Calculated properties

compound & symmetry & system & functional & result & experimental value \\
\hline
Ga$_{2}$Pd$_{13}$ & P$\bar{1}$ & - & HSE06 hybrid DFT & computed band gap 0.00 eV & - \\
ZrCrMn & Pm & (101) surface & r2SCAN meta-GGA & surface energy 2.00 J/m2 & - \\
O$_{5}$Te$_{2}$ & P2$_{1}$ & - & r2SCAN0 & volume 13.9 Å³/atom & volume 13.85 Å³/atom (diffraction) \\
BeMgP$_{4}$Si$_{2}$ & I$\bar{4}$ & - & DD-RSH-CAM & computed excess of the least direct gap over the band gap by DD-RSH-CAM 0.00 eV & - \\
BaCrN$_{2}$ & Cmce & - & r2SCAN meta-GGA & shear modulus 26 GPa; Young's modulus 71 GPa & - \\
LiHC$_{2}$O$_{2}$ & P$\bar{1}$ & - & diffusion Monte Carlo on cohesion (with LDA's fixed nodes, against r2SCAN+rVV10) & correction by diffusion Monte Carlo to the cohesive energy -0.05 eV per atom & - \\
rock-salt CsI & - & - & r2SCAN+rVV10 & density 3.82 g/cm³; cohesive energy 2.88 eV/atom & CsI (Pm-3m): density 4.525 g/cm³ (single crystal, 298 K), cohesive energy 127 kcal/mol (eight-coordinate structure) \\
IPdSe (001) surface & P4$_{2}$/mmc & - & r2SCAN+rVV10 & work function 5.82 eV & - \\
H$_{3}$NO$_{6}$Sr$_{2}$ (10$\bar{1}$1) surface & P$\bar{6}$2m & - & r2SCAN+rVV10 & surface energy 0.77 J/m2 & - \\
AgInS$_{4}$Sn & Imma & - & r2SCAN meta-GGA & volume 22.6 Å³/atom & - \\
LaPS$_{3}$ & Pna2$_{1}$ & - & HSE06 hybrid DFT & computed band gap 2.29 eV & - \\
Be$_{2}$MgSe$_{3}$ & Cmc2$_{1}$ & - & the RPA on formation and cohesion (on r2SCAN's orbitals) & formation energy by the RPA -1.16 eV per atom; cohesive energy by the RPA 3.64 eV per atom & - \\
ZrV6P4 & P-6m2 & - & r2SCAN meta-GGA & density 5.77 g/cm³; energy above competing phases 48 meV/atom; cohesive energy 5.25 eV/atom; states at Fermi level 0.52 per eV per atom & - \\
Zr5Sn3B & P63/mcm & - & r2SCAN+rVV10 & energy of formation -0.78 eV/atom & - \\
Ca$_{5}$La$_{3}$Se$_{8}$ & R$\bar{3}$m & - & r2SCAN meta-GGA & bulk modulus 59 GPa & - \\
PaPd2Sn & Fm-3m & (211) surface & r2SCAN meta-GGA & surface energy 1.26 J/m2 & - \\
Ti3SnO8 & Cmmm & - & AFQMC on cohesion (with the RPA's size correction) & cohesive energy by AFQMC 6.15 eV per atom; share of the cohesive energy that comes from correlation 43 % & - \\
YNi4O8 & R-3m & double counting: following, bands: pbesol, kelvin: 600 & PBEsol+DMFT at 600 K & magnetic ions' share of the states at the poorer edge of the gap by DMFT, taken as 0 if there is no gap or a wide band sets it 0.00 % & - \\
F$_{7}$Mn$_{2}$Rb$_{3}$ & I4/mmm & - & spin-polarised G₀W₀@HSE06 & margin from the conduction edge up to the lowest empty d level by G0W0 from HSE06 2.32 eV & - \\
BaNa$_{2}$O$_{7}$Ta$_{2}$ (001) surface & I4/mmm & - & r2SCAN meta-GGA & ionization energy 5.42 eV & - \\
CoHLiO$_{5}$P & P$\bar{1}$ & - & r2SCAN meta-GGA & volume 8.8 Å³/atom & - \\
Al$_{6}$Mn & Cmcm & - & r2SCAN meta-GGA & shear modulus 69 GPa; Young's modulus 165 GPa & - \\
BaK$_{2}$O$_{7}$Sb$_{2}$ & I4/mmm & - & r2SCAN meta-GGA & volume 14.7 Å³/atom & - \\
ordered AgI$_{1.5}$Br$_{0.5}$ (010) surface & P$\bar{1}$ & - & r2SCAN+rVV10 & surface energy 0.18 J/m2 & - \\
BaBi$_{2}$Li$_{4}$ & R$\bar{3}$m & - & r2SCAN+rVV10 & volume 25.8 Å³/atom & - \\
Mg$_{3}$N$_{4}$W & Pmn2$_{1}$ & - & r2SCAN meta-GGA & energy of formation -1.08 eV/atom & - \\
C₂H₆PONSCl₂ & P-1, #2 & - & r2SCAN+rVV10 & density 1.81 g/cm³; energy above competing phases 305 meV/atom; cohesive energy 3.67 eV/atom & - \\
B2 RuSc & Pm$\bar{3}$m & - & revTPSS & volume 16.1 Å³/atom & volume 16.43 Å³/atom (diffraction) \\
HgCd2Te2S & Cmc21 & (100) surface & r2SCAN+rVV10 & surface energy 0.35 J/m2 & - \\
rock-salt PbTe & Fm-3m & - & r2SCAN+rVV10 & density 8.13 g/cm³; energy above competing phases -282 meV/atom; cohesive energy 3.29 eV/atom & density 8.16 g/cm³ (300 K), cohesive energy 465 kJ/mol (heats of formation) \\
NaAsTe2 & C2/c & - & DD-r2SCANH with spin-orbit coupling & excess of the least direct gap over the band gap by DD-r2SCANH 0.13 eV & - \\
Fe$_{8}$Pt (102) surface & I4/mmm & - & r2SCAN meta-GGA & surface energy 2.34 J/m2 & - \\